Calculated properties

[evGW0@PBEsol] C2Cl3N (#14), pressure: 1.5 GPa: theoretical bandgap energy = 7.6 eV
[rVV10] zinc tin nitride (ZnSnN2) (#160), initial structure: R3m: theoretical bandgap energy = 0.0 eV
[PBEsol] Sr5N2SeS (#8): theoretical bandgap energy = 0.7 eV
[OFR2] AuPd4In (Cmmm): theoretical bandgap energy = 0.0 eV
[PBEsol] Sn4SSe3 (#65), with the lattice vectors of Ge4SSe3: theoretical bandgap energy = 0.0 eV; vs experiment: unstrained Sn4SSe3 (alloy, Pnma): band gap = 0.99 eV (77 K)
[HSE06] Ag3HfRh8 (P3m1): theoretical bandgap energy = 0.0 eV
[PBEsol] AlW8 (#139): theoretical bandgap energy = 0.0 eV
[mBEEF] K4Li2AlGaP4 (#23), (001)-plane biaxial strain: +0.75%: theoretical bandgap energy = 2.1 eV
[PBEsol] SnGe9Si2 (#115) (remark: doubtful: the gap is so narrow that the bands may be crossed or inverted): theoretical bandgap energy = 0.0 eV
[r2SCANh] Sr3SiO (#74), +1% biaxial strain parallel to (100), zero out-of-plane strain: theoretical bandgap energy = 0.8 eV; vs experiment: Sr3SiO (Pnma): optical gap = 0.84 eV (from a Tauc plot for a direct gap, at room temperature, by diffuse reflectance, on a pressed powder)
[HSE06] Ga4Al4P5As3 (Pmm2): theoretical bandgap energy = 2.1 eV
[MVS] K2CdSn (Cmcm): theoretical bandgap energy = 0.3 eV
[r2SCAN+SOC] Ca2ReO4 (#139): theoretical bandgap energy = 0.0 eV
[HSE12s] Ti5Fe (#65): theoretical bandgap energy = 0.0 eV
[HSE06] Zn8SeTe7 (#25): theoretical bandgap energy = 1.9 eV
[HSE06+D3] C12H10I2CdN2O4 (#2): theoretical bandgap energy = 2.6 eV
[revPBE0] GeI3 (#148), with the lattice vectors of SiI3: theoretical bandgap energy = 3.6 eV
[PBEsol] Ga2TaPO8 (#65), pressure: 6 GPa: theoretical bandgap energy = 1.3 eV
[r²SCAN] MnFe5PtPd (Amm2): theoretical bandgap energy = 0.0 eV
[HSE06] BeSiSb2 (#38) (remark: doubtful: the cell isn't fully relaxed): theoretical bandgap energy = 0.0 eV
[PBEsol] Ni6Ga2Cd (#12): theoretical bandgap energy = 0.0 eV
[MS-PBEl] C7H6N4O (#2): theoretical bandgap energy = 2.4 eV
[TASK] GaS (R-3m), +2.4% uniaxial strain along [11-20]: theoretical bandgap energy = 2.5 eV; vs experiment: GaS (3-layer polytype, R-3m): band gap = 2.55 eV (film, room-temperature photoluminescence)
[r2SCAN+rVV10] C4H24Cl2N8NiO8Se4 (P-1): theoretical bandgap energy = 2.4 eV
[r2SCAN+D3(BJ)] ZrTiSe2S2 (#10), (100)-plane biaxial strain: +1.5%: theoretical bandgap energy = 0.4 eV
[PBEsol+DMFT] NbMo2CrN2 (P4mm): theoretical bandgap energy = 0.0 eV
[r2SCAN+D3(BJ)] SeOCl2 (P21/m), at 1.5 GPa: theoretical bandgap energy = 2.9 eV
[GW (G0W0 from PBEsol)] barium titanium selenide (BaTiSe3) (#156), [0001]–[11-20] shear strain: +3%: theoretical bandgap energy = 1.1 eV; vs experiment: unstrained BaTiSe3 (P31c): band gap = 0.2 eV (lowest absorption edge in polarised infrared transmission)
[HSE06] NbCu2Al (#123): theoretical bandgap energy = 0.0 eV
[HSE06] VCoNiSi3 (#160), +1.5% strain applied along the [1-100] axis: theoretical bandgap energy = 0.3 eV
[SCAN+rVV10] TaPd2Cu (#139): theoretical bandgap energy = 0.0 eV
[HSE06] Sr3VN3 (#63): theoretical bandgap energy = 1.8 eV